Simulation summary

Within PW91, rock-salt AgBr (Fm-3m) (-1% biaxial strain in the (111) plane) (remark: without LO-TO splitting) is found to have a highest zone-center phonon of 76 cm-1. In experiments on unstrained AgBr (Fm-3m), the highest zone-centre phonon is 85 cm⁻¹ (25 K, far-infrared reflection).
ordered Cd0.5Zn0.5Te (R3m) was studied in PBEsol (remark: without LO-TO splitting), where its highest zone-center phonon equals 175 cm-1.
Within PBEsol, LiK5Se3 (P-62m) (remark: without LO-TO splitting) is found to have a highest zone-center phonon of 396 cm-1.
Within PET-MAD-S 1.6 (machine-learned potential), Be4CdSSe4 (Imm2) (remark: without LO-TO splitting) is found to have a highest zone-center phonon of 561 cm-1.
rutile (TiO2) (+0.75% equibiaxial strain in (001)) was studied in PBE (remark: without LO-TO splitting), where its highest zone-center phonon equals 756 cm-1. In experiments on unstrained TiO2 (rutile, P42/mnm), the highest zone-centre phonon is 826 cm⁻¹ (single crystal, B2g mode).
Within MACE-MPA-0 (machine-learned potential), ZnCuO2 (R3m) (remark: without LO-TO splitting) is found to have a highest zone-center phonon of 444 cm-1.
Within PBEsol, Ag3Ni2Sr (P6/mmm) (remark: without LO-TO splitting) is found to have a highest zone-center phonon of 242 cm-1.
Co3Ru2Si10 (R-3m) was studied in PET-OMat-S (machine-learned potential) (remark: without LO-TO splitting), where its highest zone-center phonon equals 362 cm-1.
GaInSc2N4 (Pmm2) was studied in PBEsol (remark: without LO-TO splitting), where its highest zone-center phonon equals 627 cm-1.
CdHgPCl (Pmm2) (+2.4% biaxial strain in the (010) plane, other dimensions held) was studied in PBE+D3(BJ) (remark: without LO-TO splitting), where its highest zone-center phonon equals 364 cm-1.
B2 RuZr (at 5 GPa) was studied in PET-OMAD-S (machine-learned potential) (remark: without LO-TO splitting), where its highest zone-center phonon equals 193 cm-1.
Fe3Mn (Pm-3m) (+0.5% equibiaxial strain in (001)) was studied in PBE (remark: doubtful; without LO-TO splitting), where its highest zone-center phonon equals 205 cm-1.
Within BLYP+D3(BJ), Mg2CdZnTe4 (P3m1) (remark: without LO-TO splitting) is found to have a highest zone-center phonon of 292 cm-1.
CrLi2Se2 (P-4m2) was studied in WC (remark: without LO-TO splitting), where its highest zone-center phonon equals 412 cm-1.
AgCoLaSi2 (I-4m2) was studied in PET-OMat-S (machine-learned potential) (remark: without LO-TO splitting), where its highest zone-center phonon equals 337 cm-1.
TaGe (F-43m) was studied in rVV10 (remark: without LO-TO splitting), where its highest zone-center phonon equals 234 cm-1.